According to SCAN, MnFeBi (space group No. 189) has a net moment of 2.19 μB/atom. According to PBE, YTaO<sub>4</sub> (space group No. 115) (P = 10 GPa) has a volume of 11.1 Å³/atom. When YTaO4 (P2/c) at ambient pressure is measured, the volume is 12.22 Å³/atom (diffraction). At the PBEsol level, ZnSnN2 (space group P-6m2) (+1% uniaxial strain along [1-100]) shows a lattice constant a of 3.653 Å, a lattice constant c of 4.478 Å, a density of 6.859 g/cm³, a mean distance to the nearest neighbour of 2.100 Å, a shortest distance from Zn to its first shell of neighbours of 2.100 Å and a longest distance from Zn to its first shell of neighbours of 2.239 Å. At the AM05 level, Cs<sub>2</sub>Sn<sub>2</sub>Cl<sub>5</sub>Br (space group No. 65) shows a calculated smallest direct gap of 0.506 eV. According to PBEsol, In<sub>4</sub>N<sub>3</sub>Cl<sub>3</sub> (space group No. 8) (under biaxial strain of +1% in the (001) plane, other dimensions fixed) (remark: doubtful: the gap is so narrow that the bands may be crossed or inverted) has a calculated band gap of 0.08 eV. At the PBEsol level, GaAlN2 (space group P3m1) shows a calculated smallest direct gap of 2.839 eV. According to PBE, TiSnSe4 (space group Imma) has a density of states within about 0.4 eV of the Fermi level of 0.366 states/eV per atom. According to PET-OMAD-S (machine-learned potential), ordered Sn<sub>1.5</sub>Si<sub>0.5</sub>Pb<sub>3</sub> (space group No. 160) has a lowest optical phonon at the zone centre (negative if imaginary) of 14.66 cm⁻¹. According to WC, IrPtAgAl (space group P4mm) (remark: doubtful: it includes the strain energy of another functional's geometry) has an energy of formation of -0.21 eV/atom. According to LDA, ZnGeN<sub>2</sub> (space group No. 187) has a density of states within about 0.2 eV of the Fermi level of 0.314 states/eV per atom and a mean Fermi velocity of 3.729 10⁵ m/s. According to PBE, SnSi4C5 (space group P3m1) has a bulk modulus of 188 GPa. According to PBEsol, Hf<sub>8</sub>C<sub>3</sub>N<sub>3</sub> (space group No. 12) (+2% (001) biaxial strain) has a volume of 13.8 Å³/atom. According to GLLB-SC, SiO<sub>2</sub> (space group No. 40) has a calculated smallest direct gap of 10.08 eV. In the lab, SiO2 (P42/mnm) shows an optical gap of 8.75 eV (single crystal, 290 K, optical absorption threshold). According to r2SCAN, Mg<sub>2</sub>InVO<sub>6</sub> (space group No. 9) has an energy of formation of -2.48 eV/atom. According to GFN1-xTB (tight binding), hexagonal BN (P = 3 GPa) has a calculated smallest direct gap of 2.731 eV. In experiments on BN (hexagonal (h-BN), P63/mmc), the smallest direct gap is 6.4 eV (film, 300 K, photocurrent spectroscopy). According to r²SCAN+D4, A-type La<sub>2</sub>O<sub>3</sub> (+0.75% (10-10) biaxial strain) (remark: doubtful) has a mean electron mass of 1.31 m_e. At the PBE level, Nb2S3Se (space group P3m1) shows a density of states within about 0.2 eV of the Fermi level of 0.878 states/eV per atom. At the r²SCAN+rVV10 level, 1T-HfSe<sub>2</sub> (+3.6% [11-20]/[0001] shear strain) (remark: doubtful) shows a mean electron mass of 0.43 m_e. According to PBE, CsCl-type LiAu has a density of states within about 0.2 eV of the Fermi level of 0.244 states/eV per atom and a mean Fermi velocity of 11.09 10⁵ m/s. At the r2SCAN level, RbWN<sub>2</sub>F (space group No. 123) shows a density of states within about 0.2 eV of the Fermi level of 0.322 states/eV per atom. At the PET-OMat-S (machine-learned potential) level, FePt (space group No. 166) shows a volume of 14.1 Å³/atom. Experimentally, FePt (P4/mmm) has a volume of 13.70 Å³/atom (diffraction). According to GFN1-xTB (tight binding), CuBr (space group No. 225) has a calculated smallest direct gap of 1.854 eV. Experiment gives CuBr (cubic, F-43m) a band gap of 2.94 eV (293 K). According to HSE06@PBE, ordered Hf<sub>0.75</sub>Zr<sub>0.25</sub>O<sub>2</sub> (space group No. 25) (+1.6% (100) biaxial strain) has a calculated band gap of 6.31 eV. According to PBEsol, HfSiC<sub>2</sub> (space group No. 186) (+1.6% (0001) biaxial strain) has a volume of 13.2 Å³/atom. At the PBE+D3(BJ) level, 1T-NbTe2 (space group P-3m1) shows a volume of 25.1 Å³/atom. When NbTe2 (C2/m) is measured, the volume is 26.20 Å³/atom (diffraction). At the PBE level, RbSnBr<sub>3</sub> (space group No. 221) (-0.5% (111) biaxial strain) shows a calculated smallest direct gap of 0.574 eV. According to PBE0, ScBiAl2O6 (space group R3) (-0.8% uniaxial strain along [0001]) (remark: doubtful: the step to a band edge, which was taken from another method's bands, may not hold here) has a calculated band gap of 4.93 eV. At the PBE level, CrTiHfN<sub>3</sub> (space group No. 156) shows a density of states within about 0.2 eV of the Fermi level of 0.395 states/eV per atom, a spin polarisation near the Fermi level of 3.20 % and a largest spin moment on one atom of 2.170 μB. At the PBEsol level, Mn<sub>2</sub>OSe (space group No. 166) shows a density of states within about 0.2 eV of the Fermi level of 0.444 states/eV per atom, a mean Fermi velocity of 3.742 10⁵ m/s, a spin polarisation near the Fermi level of 7.19 % and a largest spin moment on one atom of 3.501 μB. According to LDA, K<sub>2</sub>Cu<sub>2</sub>Cl<sub>3</sub>Br<sub>3</sub> (space group No. 8) has a volume of 22.6 Å³/atom. At the r2SCAN level, hexagonal GeSb<sub>4</sub>Te<sub>7</sub> (space group No. 164) (remark: doubtful: it includes the strain energy of another functional's geometry) shows an energy of formation of -0.10 eV/atom. As measured, it has a formation enthalpy of -135.32 kJ/mol (layered tetradymite-like, 298 K, silver-saturated, extrapolated from 455-505 K, EMF of galvanic cells). According to PBE, gamma′-Ni<sub>3</sub>Al (space group No. 221) (P = 12 GPa) has a density of states within about 0.2 eV of the Fermi level of 0.875 states/eV per atom, a mean Fermi velocity of 2.429 10⁵ m/s, a spin polarisation near the Fermi level of -31.66 % and a largest spin moment on one atom of 0.224 μB. Experiment gives Ni3Al (cubic Cu3Au type (L1_2), Pm-3m) at ambient pressure an ordered moment of 0.075 μB (for Ni, magnetisation).